{"formula": "Ta4Os2NiPdSn4", "sg": "I-4, #82", "case": "(001)-plane biaxial strain: +1.5%", "xc": "PBEsol", "calculated band gap [eV]": 0.39}
{"formula": "V3Ni4", "sg": "I4/mmm, #139", "case": "lattice fixed to that of Ta3Ni4", "xc": "PBEsol", "calculated band gap [eV]": 0.00}
{"formula": "Sc4AgNi2Cd", "sg": "R-3m, #166", "xc": "HSE06", "calculated band gap [eV]": 0.00}
{"formula": "TiAg2Al", "sg": "Fm-3m, #225", "xc": "HSE06", "calculated band gap [eV]": 0.00}
{"formula": "Hg5S2Se2Te", "sg": "C2/m, #12", "case": "lattice fixed to that of Pb5S2Se2Te", "xc": "HSE06", "remark": "doubtful: a control may not isolate what it is meant to, or may not be quite as described", "calculated band gap [eV]": 0.00}
{"formula": "Ti2InC", "sg": "R3m, #160", "xc": "HSE06", "calculated band gap [eV]": 0.00, "experiment": "Ti2InC (P63/mmc): band gap 0 eV (a metal, no gap)"}
{"formula": "CsPo", "sg": "Pbam, #55", "case": "(001)-plane biaxial strain: +3%", "xc": "DD-r²SCANH", "calculated band gap [eV]": 1.59}
{"formula": "Ti3Sn2N5", "sg": "C2/m, #12", "case": "(010)-plane biaxial strain: -1%", "xc": "r2SCAN", "calculated band gap [eV]": 0.00}
{"formula": "zinc blende cadmium(II) telluride", "xc": "GW (G0W0 from PBE)", "calculated band gap [eV]": 1.35, "experiment": "band gap 1.44 eV"}
{"formula": "C18H14O2Se2", "sg": "P-1, #2", "case": "lattice fixed to that of C18H14O2S2", "xc": "r²SCANh", "calculated band gap [eV]": 1.43}
{"formula": "Ca4ZnCu5Ga2", "sg": "Amm2, #38", "xc": "HISS", "calculated band gap [eV]": 0.00}
{"formula": "Na2IrBr5", "sg": "P4/mmm, #123", "xc": "PBEsol", "calculated band gap [eV]": 0.00}
{"formula": "L21 Ni2CuSn", "case": "(111)-plane biaxial strain: -3%", "xc": "HSE06", "calculated band gap [eV]": 0.00}
{"formula": "Cu2MoSe4", "sg": "I-42m", "xc": "TASK", "calculated band gap [eV]": 1.19}
{"formula": "chalcostibite copper antimony disulphide", "sg": "Pnma, #62", "xc": "GW (G0W0 from PBE)", "calculated band gap [eV]": 1.25, "experiment": "optical gap 1.4 eV (taken as an indirect edge, at an unstated temperature, by diffuse reflectance, on a powder)"}
{"formula": "W2SeTe3", "sg": "Pm", "xc": "rev-vdW-DF2", "calculated band gap [eV]": 0.00}
{"formula": "BaScAuTe3", "sg": "Cmcm", "case": "-1.6% biaxial strain in the (001) plane", "xc": "HSE06", "calculated band gap [eV]": 0.89}
{"formula": "TmZnSn", "sg": "P6_3/mmc, #194", "case": "lattice fixed to that of TmZnAl", "xc": "r2SCAN", "calculated band gap [eV]": 0.00}
{"formula": "zinc metasilicate", "sg": "R-3c, #167", "xc": "HSE06", "calculated band gap [eV]": 5.79}
{"formula": "ordered WS1.5Se0.5", "sg": "R3m, #160", "case": "(0001)-plane biaxial strain: -1.2%", "xc": "HSE06+D3(BJ)", "calculated band gap [eV]": 1.38}
{"formula": "Ba3FeSn2O9", "sg": "P-3m1, #164", "case": "+1.6% [11-20] uniaxial strain, lateral dimensions fixed", "xc": "PBEsol", "calculated band gap [eV]": 0.00}
{"formula": "Sn2Te2Se", "sg": "Cmc2_1, #36", "case": "uniaxial strain ∥ [100]: -1.5%", "xc": "r2SCAN", "calculated band gap [eV]": 0.00}
{"formula": "Hf6NO", "sg": "P-3, #147", "case": "(0001)-plane biaxial strain: -1%", "xc": "HSE06", "calculated band gap [eV]": 0.00}
{"formula": "CH8N4O4Te", "sg": "P-1, #2", "case": "(100)-plane biaxial strain: -2%", "xc": "RS-DDH", "calculated band gap [eV]": 6.17}
{"formula": "In2RuAlO6", "sg": "R-3, #148", "xc": "rSCAN", "calculated band gap [eV]": 0.00}
{"formula": "Ag2CaSiS4", "sg": "Pmn21", "case": "+3% biaxial strain in the (001) plane, other dimensions held", "xc": "HSE06", "calculated band gap [eV]": 2.86}
{"formula": "HfN", "sg": "P63/mmc", "case": "-1.5% uniaxial strain along [0001]", "xc": "LDA", "calculated band gap [eV]": 0.00, "experiment": "unstrained HfN (Fm-3m): band gap 0 eV (a metal, no gap)"}
{"formula": "Y2NiIn", "sg": "P2_1/m, #11", "xc": "PBEsol", "calculated band gap [eV]": 0.00}
{"formula": "C8H10N2", "sg": "P2_1/c, #14", "case": "external pressure of 2 GPa", "xc": "GW (G0W0 from PBEsol)", "calculated band gap [eV]": 8.97}
{"formula": "CoNi7", "sg": "Fm-3m", "xc": "LDA", "calculated band gap [eV]": 0.00}
{"formula": "Rh2Pt2Cu3", "sg": "C2/m, #12", "xc": "HSEsol", "calculated band gap [eV]": 0.00}
{"formula": "MgLa2CoCu", "sg": "P4/mmm", "case": "on the lattice of MgLa2CoAg", "xc": "PBEsol+DMFT", "calculated band gap [eV]": 0.00}